Formula  Space group  System  Theory  Remark  Result  measured
gallium selenide  -  sheet  PBE+D3(BJ)  -  unit cell dimension a 3.770 Å; average distance from each atom to its closest neighbor 2.463 Å; height difference Δz between the highest and lowest atoms 4.817 Å  -
S1 Sn1 Te1  -  sheet, 2L, parallel, top-layer Te over bottom-layer S  r2SCAN+D3(BJ)  -  unit cell dimension a 3.870 Å; average distance from each atom to its closest neighbor 2.726 Å; height difference Δz between the highest and lowest atoms 10.34 Å; centre-to-centre interlayer spacing 7.091 Å  -
Ge1 I2 La1 Lu1  -  sheet, 2L, θ = 180°, I atop Ge  PBE+D3(BJ)  -  unit cell dimension a 4.274 Å; average distance from each atom to its closest neighbor 3.025 Å; height difference Δz between the highest and lowest atoms 17.79 Å; centre-to-centre interlayer spacing 10.56 Å  -
In3AlPNSb2  Pmm2  1 + 1 superlattice  PET-OMAD-S (machine-learned potential)  -  volume 25 Å³/atom  -
Ba3 Bi1 Sb1 Sr1  Imm2  SL with (m, n) = (1, 1)  r²SCAN  doubtful: it includes the strain energy of another functional's geometry  E_f -1.0 eV per atom  -
Hf1 O6 Pb2 Zr1  P4mm  SL with (m, n) = (2, 2)  GGA-PBE  -  harmonic average of the effective mass of holes over crystal directions 0.568 m_e  -
HfSeTe  -  sheet  GGA-PBE  doubtful  E_vac − EF 4.8 eV  -
Br6 Cd1 Cs2 Mg1  P3̄m1  SL with (m, n) = (1, 1)  vdW-DF-cx  doubtful  harmonic average of the effective mass of holes over crystal directions 1.278 m_e  -
Fe1 Ni1  P6̄m2  -  WC  -  density of states within about 0.4 eV of the Fermi energy 0.976 states/eV per atom; degree of spin polarisation around EF -39.93 %; largest on-site spin moment 2.424 μ_B  Fe1 Ni1 (alloy, Fm-3m): ordered moment 2.6 μB (for Fe, neutron diffuse scattering)
indium monotelluride  -  sheet  optB86b-vdW  -  electron affinity 4.0 eV  -
Co2NiPdSi3Ge  Pm  1 + 1 superlattice  MACE-MPA-0 (machine-learned potential)  -  E_f -0.5 eV per atom  -
Ge4 Ni2 Pd1 Pt1  Pm  SL with (m, n) = (2, 2)  r²SCAN  -  density of states within about 0.4 eV of the Fermi energy 0.289 states/eV per atom  -
delta2-molybdenum mononitride  -  -  SCAN  doubtful: it includes the strain energy of another functional's geometry  E_f -0.5 eV per atom  MoN (phase not stated): formation enthalpy -70 kJ/mol
Al2 Co2 Nb1 Pt2 Ti1  Pmmm  SL with (m, n) = (2, 2)  r²SCAN  -  crystal density 10.41 g/cm3; average distance from each atom to its closest neighbor 2.627 Å; unit cell dimension a 3.643 Å; unit-cell parameter b 3.786 Å; c 16.25 Å; average distance from Ti to its 12 nearest neighbors 2.695 Å  -
Cd1 Mg2 O4 Zn1  P4̄m2  SL with (m, n) = (1, 1)  GGA-PBEsol  -  crystal density 4.691 g/cm3; average distance from each atom to its closest neighbor 2.004 Å; unit cell dimension a 3.320 Å; c 9.328 Å; average distance from Zn to its 4 nearest neighbors 1.987 Å; average distance from Cd to its 4 nearest neighbors 2.189 Å  -
bismuth(III) sulfide  -  sheet, 2L, θ = 180°, S atop Bi  LDA  -  electron affinity 5.6 eV  -
InGaAsBi  Pmm2  -  r²SCAN  doubtful: it includes the strain energy of another functional's geometry  E_f -0.2 eV per atom  -
Co1 Cu2 Ni1 Ti4  P4mm  SL with (m, n) = (1, 1)  MS2  doubtful: it includes the strain energy of another functional's geometry  E_f -0.2 eV per atom  -
Cd1 Hg2 S3 Se3 Zn3  Cm  SL with (m, n) = (1, 1)  MACE-MPA-0 (machine-learned potential)  -  volume 25 Å³/atom  -
Fe2 Sb1 Se1  P6̄m2  -  MACE-MPA-0 (machine-learned potential)  -  compression modulus 76 GPa  -
Hf1 N4 Pb2 Ti1  Cm  SL with (m, n) = (1, 1)  GGA-PBEsol  -  conduction-band effective mass 0.45 m_e  -
Ga1 In1 O3  Cm  -  GGA-PBEsol  -  conduction-band effective mass 0.18 m_e  -
Bi3 N4  -  sheet, 2L, θ = 180°, N atop N  PBE+D3(BJ)  -  E_vac − EF 6.3 eV  -
Cu2 In5 Sn1  P4mm  -  GGA-PBEsol  -  density of states within about 0.4 eV of the Fermi energy 0.369 states/eV per atom  -